Simulation summary

crystal & space group & system & experimental value & theory & result \\
\hline
Ba$_4$MgZn$_3$Ge$_4$ (barium magnesium zinc germanide) & Imm2 & - & - & HSE06 & D(E) averaged from about 0.4 eV below to about 0.4 eV above E$_F$ 0.169 states/eV per atom \\
RuNi3Cu3Al & R3m & - & - & r2SCAN & D(E) averaged from about 0.2 eV below to about 0.2 eV above E$_F$ 0.872 states/eV per atom \\
InAlPSb & Pmmm & - & - & PBEsol & D(E) averaged from about 0.2 eV below to about 0.2 eV above E$_F$ 0.500 states/eV per atom \\
Sc3O4Br & P4/mmm & - & - & r2SCAN & formation energy -3.38 eV/atom \\
Ga-Mg-Bi compound Ga$_2$Mg$_5$Bi & I4/mmm & (001)-plane biaxial strain: +0.8% & - & r²SCAN+rVV10 & calculated energy gap 0.00 eV \\
MgGeO$_3$ & Pbca & - & optical gap 5.68 eV (polycrystal, 295 K, diffuse reflectance) & CAM-B3LYP & calculated E$_g$^dir 8.329 eV \\
Ag$_4$Cd$_2$SiGeS$_8$ & Pm & (001)-plane biaxial strain: -1% & - & PBEsol & electron effective mass 0.15 m₀ \\
Ba$_2$ZrSnS$_6$ (barium zirconium tin sulfide) & Pmn2$_1$ & - & - & r2SCAN & volume per atom 26.0 Å³ per atom \\
C$_4$Cl$_3$CoO$_4$Ge & R3 & under 1 GPa & - & r²SCAN+D3(BJ) & calculated E$_g$^dir 3.354 eV \\
SrSiF$_6$ & R$\bar{3}$ & - & - & optPBE-vdW & formation energy -3.63 eV/atom \\
Co2PdFe4 & I4mm & -1.6% biaxial strain in the (110) plane & - & EAM (force field) & strain energy 6.765 meV per atom; avg. in-plane stress (+ = tension) -5.939 GPa \\
sigma-Ta$_2$Al & - & +1% axial strain along [100] at fixed cross-section & - & r2SCAN & D(E) averaged from about 0.4 eV below to about 0.4 eV above E$_F$ 0.582 states/eV per atom; strain energy 1.741 meV per atom; stress along the uniaxial loading direction (positive for tension) 3.324 GPa \\
Ta-W-Rh compound TaW$_2$Rh & Fm$\bar{3}$m & - & - & BEEF-vdW & formation energy 0.19 eV/atom \\
scheelite LuVO$_4$ & - & +2.4% axial strain along [100] at fixed cross-section & - & r2SCAN & strain energy 4.784 meV per atom; stress along the uniaxial loading direction (positive for tension) 6.282 GPa \\
Ca3Zn3Cd & Imm2 & - & - & r2SCAN & volume per atom 25.3 Å³ per atom \\
K$_3$NaCl$_8$F$_4$ & I4/mmm & - & - & PET-MAD-S 1.6 (machine-learned potential) & volume per atom 23.2 Å³ per atom \\
UAuGa & P63/mmc & - & - & SevenNet-0 (machine-learned potential) & lowest optical phonon frequency at Γ (imaginary shown as negative) 48.44 cm^-1 \\
Sc$_2$PBi & P6$_3$/mmc & - & - & PBEsol & D(E) averaged from about 0.2 eV below to about 0.2 eV above E$_F$ 0.667 states/eV per atom \\
Ta-Nb-Ni-Al compound TaNb$_2$Ni$_2$Al$_7$ & Cm & (100)-plane biaxial strain: +1% & - & r2SCAN & unit-cell parameter a 13.46 Å; unit-cell parameter b 5.449 Å; cell length c 4.985 Å; density ρ 6.128 g/cm3; mean nearest-neighbour distance 2.647 Å; min. Al–1NN distance 2.589 Å \\
V$_2$PdSi$_2$ (vanadium palladium silicide) & P4/mbm & - & - & vdW-DF-cx & D(E) averaged from about 0.2 eV below to about 0.2 eV above E$_F$ 0.851 states/eV per atom \\
ZrMnO$_4$ (zirconium manganese oxide) & P2$_1$/c & - & - & MACE-MPA-0 (machine-learned potential) & volume per atom 11.6 Å³ per atom \\
Mo4CrW5Co2 & C2/m & - & - & r2SCAN & formation energy 0.38 eV/atom \\
Pd-Cu-Al compound PdCu$_2$Al$_3$ & P4/mmm & (001)-plane biaxial strain: +0.8% & - & PBEsol & D(E) averaged from about 0.2 eV below to about 0.2 eV above E$_F$ 0.253 states/eV per atom; strain energy 0.616 meV per atom; avg. in-plane stress (+ = tension) 1.171 GPa \\
La2OsRhSi4 & Amm2 & -1% uniaxial strain along [100] & - & r2SCAN & first-shell Os bond distance (max.) 2.427 Å; average strain perpendicular to the loading direction 0.289 % \\